Computed values

Within r2SCAN, ZrN (space group No. 194) (non-spin-polarized) is found to have a mean atomic volume of 12.2 Å³ per atom. In experiments on ZrN (Fm-3m), the volume is 11.99 Å³/atom (diffraction).

PdTl2F4 (space group No. 123) was studied in r2SCAN+rVV10, where its crystal density equals 7.07 g/cc and its E_coh equals 3.52 eV atom⁻¹.

Al2VO8As (space group No. 5) was studied in r2SCAN+U, where its crystal density equals 2.61 g/cc.

Cd3K2CsP3 (space group No. 189) was studied in HSE06, where its calculated minimum direct energy gap equals 0.97 eV.

RhLuB (space group No. 109) was studied in r2SCAN, where its net magnetic moment μ equals 0.00 Bohr magnetons per atom.

Mo2Ta3Zr6C9 (space group No. 107) (non-spin-polarized) was studied in r2SCAN, where its crystal density equals 9.02 g/cc, its E_coh equals 7.68 eV atom⁻¹ and its DOS at the Fermi level equals 0.20 per eV per atom.

Within r2SCAN+rVV10, antifluorite PdK2Cl6 is found to have a calculated electronic band gap of 1.22 eV.

Within HSE06, on the structure from r2SCAN+rVV10, of the electrons alone, at long wavelengths, Pb2KRbS3 (space group No. 9) is found to have a refractive index from the HSE06 hybrid functional of 2.136 and a HSE06 birefringence of 0.261.

Within r2SCAN, Ca3Si4 (space group No. 164) is found to have a crystal density of 2.18 g/cc, a decomposition energy (negative if stable) of 180 meV/atom, an E_coh of 3.91 eV atom⁻¹ and a DOS at the Fermi level of 0.32 per eV per atom.

YTlI4 (space group No. 13) was studied in r2SCAN, where its mean atomic volume equals 46.6 Å³ per atom.

Bi4O5Te (space group No. 1) was studied in r2SCAN+rVV10, where its net magnetic moment μ equals 0.00 Bohr magnetons per atom.

Within r2SCAN+U, Ni2CsF6 (space group No. 74) is found to have a crystal density of 4.51 g/cc.

FeAgCs2Br6 (space group No. 164) was studied in r2SCAN+rVV10, where its mean atomic volume equals 31.7 Å³ per atom.

LiSi2BO6 (space group No. 1) was studied in r2SCAN, where its E_coh equals 6.22 eV atom⁻¹.

Within PBE, MgCaGe (space group No. 62) is found to have a mean atomic volume of 23.5 Å³ per atom.

LiH2PO4 (space group No. 5) was studied in r2SCAN+rVV10, where its crystal density equals 2.25 g/cc, its decomposition energy (negative if stable) equals 36 meV/atom and its E_coh equals 4.60 eV atom⁻¹. As measured, LiH2PO4 (Pna21) has a density of 2.03 g/cm³.

Mg2ZnMn3O8 (space group C2/m) was studied in r2SCAN, where its mean atomic volume equals 10.6 Å³ per atom.

InCs2Cl5 (space group No. 123) was studied in QSGW with the vertex, where its fundamental gap from vertex-corrected quasiparticle self-consistent GW equals 6.35 eV and its smallest direct gap in vertex-corrected quasiparticle self-consistent GW equals 6.35 eV.

Pt2YB2 (space group No. 15) (non-spin-polarized) was studied in PBE, where its formation energy per atom equals -0.76 eV atom⁻¹.

CrAs2O7 (space group No. 2) was studied in r2SCAN+U, where its maximum local moment m_max equals 1.72 Bohr magnetons, its saturation magnetic polarisation J_s equals 0.17 T and its ferromagnetic stabilization energy relative to the lowest competing magnetic order equals 2 meV per magnetic atom.

Ru2NaP2 (space group No. 139) (non-spin-polarized) was studied in r2SCAN, where its crystal density equals 6.15 g/cc, its E_coh equals 4.79 eV atom⁻¹ and its DOS at the Fermi level equals 0.47 per eV per atom.

Mg3In (space group R-3m) was studied in r2SCAN, where its crystal density equals 3.51 g/cc, its decomposition energy (negative if stable) equals -9 meV/atom, its E_coh equals 2.00 eV atom⁻¹ and its DOS at the Fermi level equals 0.40 per eV per atom.

Rh3P2 (space group No. 115) was studied in r2SCAN, where its formation energy per atom equals -0.76 eV atom⁻¹.

Gd(SeO3)Cl (space group Pnma) was studied in r2SCAN, where its crystal density equals 4.61 g/cc, its decomposition energy (negative if stable) equals -48 meV/atom and its E_coh equals 4.91 eV atom⁻¹.